formula, space group, case, experimental value, method, remark, V/N [Å^3/atom]
HfS, I41md, -3% biaxial strain in the (001) plane, -, BEEF-vdW, -, 16.6
pyrite-type palladium diselenide, -, -, PdSe2 (Pbca): volume = 21.20 Å³/atom (diffraction), GGA-PBEsol, -, 19.4
Pd5AgSe, P4/mmm, -, -, optB88-vdW, -, 16.9
Y2HfC3, I4/mmm, -, -, MACE-MPA-0 (machine-learned potential), -, 15.1
CaPdH6, R-3m, -, -, r²SCAN, -, 9.2
rock-salt ZrC, Fm-3m, -, "volume = 12.98 Å³/atom (298 K, diffraction)", AM05, -, 12.7
hexagonal Ti4AuC2S, No. 187, -, -, r²SCAN, -, 13.2
tetragonal Y2MnZnC, No. 123, -, -, HSEsol, doubtful, 19.3